Calculated properties

r2SCAN gives TiNbAl [Imm2, #44] a DOS near E_F (about ±0.2 eV) of 0.922 states/eV per atom, an average v_F of 3.107 10⁵ m/s, an unscreened plasma energy averaged over polarisation directions of 4.212 eV and a ρ × λ (directional average) of 10.32 10⁻¹⁶ Ω m².
PBEsol predicts that Mg2Pb2SSe3 [P3m1, #156] (remark: without LO-TO splitting) has a highest optical phonon frequency at Γ of 319 cm-1.
HSE06 gives CsRbK2Br4 [P2/m] a computed lowest direct band-gap energy E_dir of 5.385 eV, a m_h* (harmonic average over directions) of 1.647 mₑ, an arithmetic mean of the Voigt and Reuss shear moduli of 6.74 GPa, an E_Hill of 17.18 GPa, a Poisson's ratio (Hill) of 0.275 and a longitudinal wave speed c_L in a polycrystal of 2.653 km s⁻¹.
rSCAN gives CaPbCl4 [P4/mmm, #123] a m_h* (harmonic average over directions) of 1.180 mₑ.
rigid-ion Morse (force field) gives MgMn2O3 [C2/m, #12] (remark: doubtful) a highest Γ-point phonon frequency of the simulation cell of 639.1 cm-1.
HSE06 gives Cd2InN [R-3m, #166] a mean atomic volume of 19 Å3/atom.
r2SCAN gives TiNbSiC [P-6m2] (on the lattice of TiNbGaC) an average distance from each atom to its closest neighbor of 2.316 Å and a mean Si-site bond distance (CN = 12) of 2.933 Å.
r2SCAN predicts that wurtzite ZnS has a highest Γ-point phonon frequency of the simulation cell of 340.3 cm-1.
PBEsol gives MgLi2SiTe4 [I-42m] a minimum optical phonon frequency ω_min at the Γ point (imaginary modes negative) of 41.85 cm-1, a mean electronic dielectric constant ε_∞ of 6.509 and a polarization-averaged long-wavelength refractive index of 2.551.
PBEsol gives AlGeSi6 [R3] (on the lattice of SnGeSi6) a DOS near E_F (about ±0.2 eV) of 0.273 states/eV per atom.
r2SCAN predicts that ordered Ga0.5Al0.5N [P-4m2, #115] (biaxially strained by -0.8% in the (001) plane) has an out-of-plane strain ε_⊥ for the (001) orientation of 0.866 %.
AM05 predicts that NiAs-type AlAs (ε_[0001] = -1%, uniaxial) (remark: without LO-TO splitting) has a highest optical phonon frequency at Γ of 406 cm-1. In experiments on unstrained AlAs (zinc blende, F-43m), the highest zone-centre phonon is 363 cm⁻¹ (Raman).
r2SCAN predicts that YInSc2B2N6 [Cm] has a heat of formation of -1.0 eV/atom.
SevenNet-0 (machine-learned potential) predicts that TiTaC2 [R3m, #160] (remark: without LO-TO splitting) has a highest optical phonon frequency at Γ of 661 cm-1.
HSE06+BSE predicts that hexagonal GaS (ε_[0001] = +2.25%, uniaxial) has a refractive index n at 589 nm with electron-hole interaction of 2.731. In the lab, unstrained GaS (P63/mmc) shows a refractive index of 2.715 (at 633 nm).
r2SCAN gives InAl2P2As [I-4m2, #119] a mean atomic volume of 23 Å3/atom.
mTASK predicts that PNO2Cl6 [C2/m] has a computed lowest direct band-gap energy E_dir of 1.817 eV.
PBE0 gives BaSeBr [Immm] a computed band gap of 3.4 eV.
MACE-MPA-0 (machine-learned potential) predicts that Cr8MgGa [P-1] has an arithmetic mean of the Voigt and Reuss shear moduli of 85.31 GPa, an E_Hill of 214.7 GPa, a highest Γ-point phonon frequency of the simulation cell of 313.4 cm-1, a ΔE_mix vs. I4/m Cr4Mg and I4/m Cr4Ga of -3.801 meV/atom, a Poisson's ratio (Hill) of 0.258 and a longitudinal wave speed c_L in a polycrystal of 6.262 km s⁻¹.
r²SCAN+SOC predicts that Ta2V2CN [Imm2, #44] has a mean atomic volume of 12 Å3/atom.
PBEsol predicts that TiSiO4 [P2/c, #13] has a mean atomic volume of 9 Å3/atom.
r2SCAN gives ordered In0.5Ga0.5As [Cm, #8] (biaxially strained by +1.5% in the (001) plane) a lattice parameter along the a axis of 15.65 Å, a b-axis length of 4.209 Å, a lattice parameter c of 7.176 Å, a density of 5.337 g/cm³, an average distance from each atom to its closest neighbor of 2.519 Å and a shortest In–neighbor distance in the first coordination shell of 2.615 Å.
PBEsol gives Si4C3Ge [P-43m] (+1.5% biaxial strain in the (001) plane) (remark: doubtful) a 300 K lattice-scattering resistivity in the basal plane of 41.45 micro-ohm cm, a phonon-limited resistivity along the c axis at 300 K of 43.17 micro-ohm cm, an EPC constant λ of 0.214 and a mean free path l_e of conduction electrons at 300 K of 14.03 nm.
PBEsol predicts that Ta2ZrVN4 [P4mm] (remark: not the ground state; doubtful) has a C33 of 484.3 GPa, a C44 of 77.17 GPa, a Poisson's ratio (Hill) of 0.322, a longitudinal wave speed c_L in a polycrystal of 6.595 km s⁻¹, an aggregate shear-wave velocity V_S of 3.380 km s⁻¹ and a θ_D from elastic constants of 516.4 K.
r2SCAN predicts that ScHfP2 [I41/amd, #141] has a heat of formation of -1.6 eV/atom.
PBEsol gives Cd3Zn2Se4Te [Cm, #8] an electron effective mass m* of 0.06 mₑ.
HSE06+BSE gives MgTiF6 [C2/m, #12] a binding energy of the first direct exciton of 3.519 eV, a lowest optically allowed excitonic transition energy of 4.616 eV and a refractive index n at 589 nm with electron-hole interaction of 1.590.
HSE06 predicts that NbRhNi [P63/mmc, #194] has a mean atomic volume of 14 Å3/atom.
LDA predicts that stannite Cu2ZnSnSe4 (biaxially strained by -1% in the (110) plane) has a strain energy of 1.747 meV/atom and a mean in-plane stress (negative in compression) of -1.206 GPa.
PBEsol predicts that TiAgZnGa [Pmmm, #47] (remark: without LO-TO splitting) has a highest optical phonon frequency at Γ of 264 cm-1.
r2SCAN gives WSe4 [P4/mcc, #124] a heat of formation of -0.2 eV/atom.
HSE06 predicts that In5Ga2P5As2 [R3m, #160] (biaxially strained by +0.75% in the (0001) plane) has a computed lowest direct band-gap energy E_dir of 0.876 eV, a strain energy of 1.287 meV/atom and a mean in-plane stress (negative in compression) of 1.091 GPa.